tetragonal Rh3Mg2In [P4/mmm] / r2SCAN+D3(BJ)-ATM / mean atomic volume 15.2 Å3/atom
trigonal CuNi [P-3m1], 2/2 SL / SOGGA / mean atomic volume 10.7 Å3/atom
trigonal Cu2Zn2Ge [P-3m1] / GGA-PBEsol / mean atomic volume 14.3 Å3/atom
orthorhombic Sc2NiRuGa2 [Pmma], 1/1 SL / HISS / mean atomic volume 15.7 Å3/atom
monoclinic ordered ZnInAsSe0.5S0.5 [Pm], 1/1 SL / r2SCAN meta-GGA / mean atomic volume 25.0 Å3/atom
PbSiGe6C2 [Imm2], 1 + 1 superlattice / GGA-PBEsol / mean atomic volume 17.7 Å3/atom
NbNi2 [Immm] / r2SCAN meta-GGA / mean atomic volume 12.8 Å3/atom
wurtzite MgS / WC / mean atomic volume 23.2 Å3/atom [expt.: MgS (Fm-3m): volume = 17.61 Å³/atom (diffraction)]
triclinic Y8ON [P-1], 2/2 SL / r2SCAN meta-GGA / mean atomic volume 29.5 Å3/atom
tetragonal YNi2Si2 [P4/nmm] / r2SCAN+rVV10 / mean atomic volume 14.6 Å3/atom [expt.: YNi2Si2 (I4/mmm): volume = 14.97 Å³/atom (diffraction)]
BaPtInGe2 [I4mm] / GGA-PBEsol / mean atomic volume 22.9 Å3/atom
orthorhombic ordered Hf0.5Ti0.5Ir [Pmma], 2/2 SL / GGA-PBEsol / mean atomic volume 15.8 Å3/atom